First-principles data

Nb2AsP in No. 44, (010) surface plane, film thickness 6.8 Å / WC / vacuum work function: 4.46 eV
ScTaGa2Si2 in C2, (100) surface, 6.7 Å film / PBE (remark: doubtful: the cell's symmetry or starting geometry may have kept it from a lower structure) / γ_surf: 1.23 J/m^2
Si2CGe in No. 156, neutral vacancy on the Ge sublattice (site 1 of 2), 32-atom host supercell, chemical potentials taken from the elemental phases / PET-OMat-S (machine-learned potential) / E_f: -1.60 eV
Fe (iron) in No. 225, (110) surface plane, film thickness 6.0 Å / PBEsol (remark: doubtful) / calculated E_gap: 0.00 eV; vs measured: bulk Fe (phase not stated): band gap = 0 eV (a metal, no gap)
Ti4TaNb2Al9 in Pmmm / PBE (remark: doubtful: it includes the strain energy of another functional's geometry) / formation energy: -0.33 eV per atom
YNbO4 (yttrium niobate) in No. 4, (100) surface plane, film thickness 10.2 Å / r2SCAN / ionization potential: 7.06 eV
CuPt-type InAlP2, neutral vacancy on the In sublattice, 28-atom host supercell, chemical potentials taken from the elemental phases / PBE / E_f: 3.90 eV
ZrTiSe4, ultrathin sheet / HSE06 (remark: doubtful: it includes the strain energy of another functional's geometry) / E_mix (reference: TiSe2 and ZrSe2 sheets of the same type): 24.02 meV per atom
Co3O4 (tricobalt tetroxide) in No. 141, neutral vacancy on the O sublattice, simulation box of 28 atoms / PBE (remark: doubtful: the cells may be in different spin or electronic states, so their differences needn't come from the stated change) / average outward relaxation of the first-neighbor shell around the defect: -0.088 Å / largest atomic shift in the host crystal: 0.156 Å
MoVSe4 in No. 187 / PBE+D3(BJ) / D(E) averaged from about 0.4 eV below to about 0.4 eV above E_F: 0.291 states/eV per atom / spin polarization near E_F: -19.57 % / largest single-site spin moment (m_max): 0.834 Bohr magnetons
Cu3TaSe4 (copper tantalum selenide) in No. 215, Se-site Te, 1 out of 16 / PBEsol / ΔE_sub: 0.54 eV
NbWMo in No. 42, (100) surface plane, film thickness 8.0 Å / PBE / vacuum work function: 4.03 eV
hcp Ag in P63/mmc / vdW-DF-C09 / mean atomic volume: 16.7 A^3/atom; vs measured: volume = 17.81 Å³/atom (diffraction)
Hf3ZrO8 in I-42m / PBEsol / mean atomic volume: 10.9 A^3/atom
CeLaTe6 in No. 38, ultrathin sheet, layer number N = 1 / PBE+D3(BJ) / magnetization M: 0.06 μ_B/atom
ZrTiSi4 in Pmmn, (010) surface, 7.2 Å film / PBEsol / D(E) averaged from about 0.2 eV below to about 0.2 eV above E_F: 0.358 states/eV per atom
CsCl-type ScAl, (110) surface plane, film thickness 11.8 Å / WC / vacuum work function: 3.81 eV
W3Mo in No. 65, (010) surface plane, film thickness 4.5 Å / LDA (remark: doubtful: it includes the strain energy of another functional's geometry) / γ_surf: 3.40 J/m^2
cubic Laves phase HfFe2 / PBE / D(E) averaged from about 0.4 eV below to about 0.4 eV above E_F: 0.791 states/eV per atom / spin polarization near E_F: -7.56 % / largest single-site spin moment (m_max): 1.915 Bohr magnetons
Mg3AsBi in Pm / PBE / mean atomic volume: 27.9 A^3/atom
Sn2SiGe3N8 in No. 6 / r2SCAN / average bond length from Ge to its 4 closest atoms: 1.864 Å / average bond length from Si to its 4 closest atoms: 1.797 Å
NiAl2, (001) thin film, thickness ≈ 12 Å, indexed as {001} in the underlying tetragonal cell, Sn substituted for the outermost Al / PBE (remark: doubtful) / D(E) averaged from about 0.2 eV below to about 0.2 eV above E_F: 0.315 states/eV per atom
ZrSn3C4 in No. 215 / PET-OMAD-S (machine-learned potential) / formation energy: 0.58 eV per atom
α-quartz beryllium fluoride in No. 152, (0001) surface plane, film thickness 12.2 Å / PBE / calculated E_gap: 6.80 eV
YInV2O8 in No. 82 / PBEsol (remark: doubtful) / CBM effective mass: 2.05 m_e
Mg3AsSb in Pmm2, neutral Mg interstitial, 30-atom cell, from the pure elements / BLYP (remark: doubtful: it includes the strain energy of another functional's geometry) / E_f: 1.10 eV
kalsilite (KAlSiO4) in P63, neutral Al interstitial, 42-atom cell, from the pure elements / PET-OMat-S (machine-learned potential) / E_f: 2.82 eV
TaWS2Se2 in No. 156, neutral vacancy on the W sublattice, simulation box of 24 atoms / rev-vdW-DF2 / D(E) averaged from about 0.4 eV below to about 0.4 eV above E_F: 0.649 states/eV per atom
HfIr3 in No. 221, (111) surface plane, film thickness 9.1 Å / PBEsol / calculated E_gap: 0.00 eV
PtCuAl4 in I422, Sn substituting for Al, 1 in 16 / r2SCAN+rVV10 / D(E) averaged from about 0.4 eV below to about 0.4 eV above E_F: 0.329 states/eV per atom
PdSeS in No. 14 / PBEsol / wavenumber of the lowest-lying optical phonon at the Brillouin zone centre (negative if imaginary): 29.36 cm^-1
Si2N2O in Cmc21, (110) surface, 18.8 Å film / PBEsol / average nearest-neighbour interatomic distance: 1.662 Å / extent of the slab's atomic coordinates along the surface normal: 17.20 Å / shortest nearest-neighbor distance: 1.606 Å